Computed values

Formula & Space group & Case & Method & Result & experimental value \\
\hline
SrPtIn & Pnma & (101) surface & r²SCAN & WF 2.64 eV & - \\
(20$\bar{1}$) monoclinic Ni$_7$Ta$_2$ surface & C2/m & spin-unpolarized & r²SCAN & surface formation energy 2.54 J/m2 & - \\
LaGaSe2 & Pm & - & r²SCAN+rVV10 & volume per atom 24.6 Å3/atom & - \\
trigonal Ta$_2$Ni$_4$O$_9$ & P$\bar{3}$c1 & neutral O vacancy & r²SCAN & change in net magnetic moment per vacancy 0.00 μB & - \\
(11$\bar{2}$0) rhombohedral Cu$_4$BaP$_2$ surface & R$\bar{3}$m & - & r²SCAN & surface formation energy 0.78 J/m2 & - \\
CsGaS2-mC16 & C2/c & - & r²SCAN & rigidity modulus 8 GPa; Young's modulus 21 GPa & - \\
ThGe & Fm-3m & (100) surface & r²SCAN & surface formation energy 0.94 J/m2 & - \\
(12$\bar{3}$2) rhombohedral Au$_7$CaRa$_{12}$ surface & R$\bar{3}$ & - & r²SCAN & surface formation energy 0.39 J/m2 & - \\
orthorhombic Mn$_3$Tl$_2$F$_8$ & Cmmm & - & r²SCAN+U & bulk elastic modulus 74 GPa & - \\
hexagonal CoCaOS & P6$_3$mc & - & r²SCAN+rVV10 & bulk elastic modulus 81 GPa & - \\
Ni3Sb & Pmmn & (110) surface, no spin & r²SCAN & WF 4.53 eV & - \\
MgO & Fm-3m & - & r²SCANh & formation energy per atom -2.99 eV/atom & formation enthalpy = -3.118 eV/atom (298 K, Kubaschewski thermochemical tables) \\